Calculated properties

* ullmannite NiSbS: PBE calculated VBM–CBM gap 0.00 eV; vs measured: band gap = 0 eV (metallic, no gap)
* Ru2GeSi (P21), under uniaxial strain of -2.25% in the [010] direction: GW (G₀W₀@PBE) (remark: doubtful: the gap is so narrow that the bands may be crossed or inverted) calculated VBM–CBM gap 0.14 eV; vs measured: unstrained RuSi0.5Ge0.5 (alloy, P213): band gap = 0.2 eV (electrical transport)
* Zr10Al6O (P-31m), -1.2% biaxial strain parallel to (11-20): PBE calculated VBM–CBM gap 0.00 eV
* Sn4SSeTe2, isolated sheet, constrained to the Ge4SSeTe2 lattice: LDA calculated VBM–CBM gap 0.00 eV
* rhombohedral perovskite BiAlO3: HSE06@PBE calculated VBM–CBM gap 4.00 eV
* CsRbClI (P4mm), -3.6% biaxial strain parallel to (001): r2SCAN calculated VBM–CBM gap 4.70 eV
* W2MoO9 (Cmmm): HSE06@PBE calculated VBM–CBM gap 1.89 eV
* Pb2SSe (P4/mmm): HSE06@PBE calculated VBM–CBM gap 0.61 eV; vs measured: PbS0.5Se0.5 (alloy, Fm-3m): band gap = 0.33 eV (300 K)
* Nb2AsP (Cm), -4.5% axial strain along [100] at fixed cross-section: PBE calculated VBM–CBM gap 0.00 eV
* Ba2ZrSnO6 (Fm-3m): HSEsol calculated VBM–CBM gap 5.89 eV; vs measured: BaZr0.5Sn0.5O3 (alloy, Pm-3m): band gap = 4.2 eV (UV-vis diffuse reflectance at room temperature)
* rock-salt CaSe (Fm-3m), +1.12% shear strain between [001] and [110]: B3PW91 calculated VBM–CBM gap 3.38 eV; vs measured: unstrained CaSe (NaCl type, Fm-3m): band gap = 3.85 eV (single crystal, 2 K, indirect, X conduction band to Γ valence band)
* MoNiCuAl (Pmmm), +1% biaxial strain parallel to (001): PBEsol calculated VBM–CBM gap 0.00 eV
* Ag2Se (Fm-3m): PBEsol0 (remark: doubtful: the run may have ended in a false, metastable or unconverged electronic or spin state) calculated VBM–CBM gap 0.52 eV; vs measured: Ag2Se (P212121): band gap = 0.08 eV (293 K)
* wurtzite ZnS: PBE0@PBE calculated VBM–CBM gap 4.20 eV; vs measured: band gap = 3.91 eV (2H, 2 K, gap at Gamma)
* violarite (FeNi2S4), -0.75% biaxial strain parallel to (111): LDA calculated VBM–CBM gap 0.00 eV
* In2CoNiBi2 (R3m): PBEsol calculated VBM–CBM gap 0.00 eV
* Li2TaNbO6 (P4/m): HSE06@PBE calculated VBM–CBM gap 3.92 eV
* HfPbO4 (Cmmm): HSE06@PBE calculated VBM–CBM gap 2.25 eV
* AuTe2I (Pmma), -2.4% biaxial strain parallel to (001): r2SCAN calculated VBM–CBM gap 0.00 eV
* TiGe2O6 (C2), +0.75% biaxial strain parallel to (001): WC calculated VBM–CBM gap 3.82 eV
* Cr2CN (P4/mmm), at 8 GPa: PBEsol calculated VBM–CBM gap 0.00 eV
* WMoSe4, isolated sheet: HSE06@PBE calculated VBM–CBM gap 1.93 eV
* Al6TeO12 (R-3): PBEsol (remark: doubtful) calculated VBM–CBM gap 3.42 eV
* Mg2HfSiO6 (R3), +2.4% axial strain along [0001] at fixed cross-section: HSE06@PBE calculated VBM–CBM gap 6.52 eV